{"compound": "(11-20) rhombohedral Ti2NbMoC4 surface", "space_group": "R-3m", "system": "4.6 Å slab", "method": "PBEsol", "workfunction [eV]": 4.09}
{"compound": "cubic V3P", "space_group": "Pm-3n", "system": "neutral O_i center, 32-atom supercell, V-rich conditions", "method": "PBEsol", "ΔEf [eV]": -0.23}
{"compound": "tetragonal CaCoSb2", "space_group": "P4/nmm", "system": "Au_Co center, on 1 of 8 sublattice sites", "method": "r2SCAN+rVV10", "remark": "doubtful", "density of electronic states g(E) within roughly 0.4 eV on either side of the Fermi level [states/eV per atom]": 0.485, "M_tot per cell [Bohr magnetons]": 8.178}
{"compound": "HgZn4S2Te3", "space_group": "Cm", "system": "(010) surface, 6.2 Å film", "method": "HSE06", "ionization potential (IP) [eV]": 5.90}
{"compound": "tetragonal ordered PbSe0.8Te0.2", "space_group": "I4/mmm", "method": "BEEF-vdW", "electron effective mass [m_0]": 0.15}
{"compound": "(100) tetragonal AgCu surface", "space_group": "P4/nmm", "system": "7.1 Å slab", "method": "HSE06", "density of electronic states g(E) within roughly 0.2 eV on either side of the Fermi level [states/eV per atom]": 0.240}
{"compound": "monoclinic Sr7In3O2", "space_group": "P2/m", "method": "vdW-DF", "density of electronic states g(E) within roughly 0.4 eV on either side of the Fermi level [states/eV per atom]": 0.468}
{"compound": "tetragonal NpPd2Si2", "space_group": "I4/mmm", "method": "r²SCAN", "remark": "not the ground state", "density of electronic states g(E) within roughly 0.2 eV on either side of the Fermi level [states/eV per atom]": 0.744, "spin polarization near the Fermi level [%]": 17.63, "largest local magnetic moment (spin contribution) [Bohr magnetons]": 3.774}
{"compound": "Sr4Cu2Al3", "space_group": "C2/m", "system": "(110) surface, 7.8 Å film", "method": "r²SCAN", "workfunction [eV]": 2.46}
{"compound": "cubic Mn4Ir7Ge6", "space_group": "Im-3m", "method": "HSE06", "remark": "not the ground state", "density of electronic states g(E) within roughly 0.4 eV on either side of the Fermi level [states/eV per atom]": 0.257, "spin polarization near the Fermi level [%]": 53.68, "largest local magnetic moment (spin contribution) [Bohr magnetons]": 4.439, "experimental value": "ordered moment 4.11 μB (for Mn, 10 K, neutron powder diffraction)"}
{"compound": "triclinic Ti2NbPd8", "space_group": "P-1", "system": "Au_Pd center (site 1 of 4), on 1 of 24 sublattice sites", "method": "PBEsol", "density of electronic states g(E) within roughly 0.4 eV on either side of the Fermi level [states/eV per atom]": 0.583}
{"compound": "trigonal SiP", "space_group": "P-3m1", "system": "neutral Si_i center, 36 atoms/cell", "method": "LDA", "calculated maximum bandgap in the neighbourhood of the Fermi energy [eV]": 0.253, "calculated E_gap (HOMO-LUMO) [eV]": 0.000, "experimental value": "undoped SiP (Cmc21): band gap 1.71 eV"}
{"compound": "orthorhombic Ba2AgO3", "space_group": "Immm", "method": "HSE06", "E_f [eV/atom]": -1.80}
{"compound": "Mg5LaY2", "space_group": "I4/mmm", "method": "r²SCAN", "a [Å]": 5.335, "c [Å]": 15.28, "mass per unit volume [g/cm3]": 3.347, "average nearest-neighbor distance ⟨dNN⟩ [Å]": 3.218, "minimum distance between any two atoms [Å]": 3.203}
{"compound": "Ru2RhCoAl4", "space_group": "R3m", "system": "(11-20) surface, 6.2 Å film", "method": "r2SCAN-L", "density of electronic states g(E) within roughly 0.2 eV on either side of the Fermi level [states/eV per atom]": 0.745}
{"compound": "Ta3Re3S11Cl", "space_group": "P1", "system": "close pair", "method": "rVV10", "remark": "doubtful: the average over energy may be far from the value at the Fermi level itself, and can even change the other way", "density of electronic states g(E) within roughly 0.4 eV on either side of the Fermi level [states/eV per atom]": 0.308}
{"compound": "L21 ScNi2In", "method": "optB88-vdW", "density of electronic states g(E) within roughly 0.4 eV on either side of the Fermi level [states/eV per atom]": 0.675}
{"compound": "tetragonal CaLa2Pd2", "space_group": "P4/mbm", "system": "neutral Ca_i center, 30-atom supercell, elemental reference states", "method": "r²SCAN", "ΔEf [eV]": 2.43}
{"compound": "(10-10) trigonal Y2ZrZn3 surface", "space_group": "P-3m1", "system": "4.2 Å slab", "method": "PBEsol", "surface energy per unit area [J/m^2]": 1.37}
{"compound": "TaNb7As3P5", "space_group": "C2", "system": "Mo substituting for Nb (site 2 of 4), 1 in 14", "method": "HSE06", "calculated E_gap (HOMO-LUMO) [eV]": 0.000}
{"compound": "(010) monoclinic Au9Sn surface", "space_group": "C2/m", "system": "4.2 Å slab", "method": "HSE06", "remark": "doubtful: it includes the strain energy of another functional's geometry", "surface energy per unit area [J/m^2]": 0.89}
{"compound": "(110) tetragonal Ti4RuFe3 surface", "space_group": "P4/mmm", "system": "10.4 Å slab", "method": "r²SCAN", "workfunction [eV]": 4.56}
{"compound": "monoclinic Ga3Al4N7", "space_group": "C2/m", "system": "Hg_Al center (site 2 of 2), on 1 of 16 sublattice sites", "method": "mBEEF", "calculated maximum bandgap in the neighbourhood of the Fermi energy [eV]": 1.598, "calculated E_gap (HOMO-LUMO) [eV]": 0.257}
{"compound": "tetragonal Na2AgPO4", "space_group": "I-42m", "method": "r²SCAN", "electron effective mass [m_0]": 0.47}
{"compound": "(100) alpha-YSF surface", "system": "20.5 Å slab", "method": "r2SCAN+D3(BJ)+SOC", "CBM depth below vacuum [eV]": 3.87}
{"compound": "(001) monoclinic NiV2O6 surface", "space_group": "C2/c", "system": "10.6 Å slab", "method": "r²SCAN", "remark": "doubtful: two programs disagree under PBEsol", "calculated band gap [eV]": 1.72}
{"compound": "kyanite (Al2SiO5)", "system": "Pt_Al center (site 4 of 4), on 1 of 8 sublattice sites", "method": "HSE06", "calculated maximum bandgap in the neighbourhood of the Fermi energy [eV]": 2.456, "calculated E_gap (HOMO-LUMO) [eV]": 2.456, "M_tot per cell [Bohr magnetons]": 1, "largest local magnetic moment (spin contribution) [Bohr magnetons]": 0.589, "experimental value": "undoped Al2SiO5 (kyanite, P-1): band gap 9.4 eV (300 K, normal-incidence specular reflectance)"}
{"compound": "WCl2Br2", "space_group": "Immm", "method": "HSE06", "calculated maximum bandgap in the neighbourhood of the Fermi energy [eV]": 1.109, "calculated E_gap (HOMO-LUMO) [eV]": 0.905}
{"compound": "(110) tetragonal ordered Mg0.75Zn0.25Au surface", "space_group": "P4/mmm", "system": "9.2 Å slab", "method": "HSE06", "workfunction [eV]": 4.24}
{"compound": "(010) monoclinic NbPtGe surface", "space_group": "P2_1/m", "system": "3.9 Å slab", "method": "r²SCAN", "density of electronic states g(E) within roughly 0.2 eV on either side of the Fermi level [states/eV per atom]": 0.717}
{"compound": "orthorhombic ordered W0.25Mo1.75N", "space_group": "Pmm2", "system": "neutral V_Mo center (site 4 of 7), 24 atoms/cell", "method": "LDA", "density of electronic states g(E) within roughly 0.4 eV on either side of the Fermi level [states/eV per atom]": 0.571}
{"compound": "monoclinic ordered AlAs0.4Sb0.6", "space_group": "Cm", "system": "Si_Sb center (site 2 of 2), on 1 of 9 sublattice sites", "method": "r²SCAN", "a [Å]": 7.251, "cell length b [Å]": 21.09, "c [Å]": 4.184, "mean distance between the dopant and its 4 nearest neighbours [Å]": 2.445, "relative change in mean atomic volume [%]": -1.679}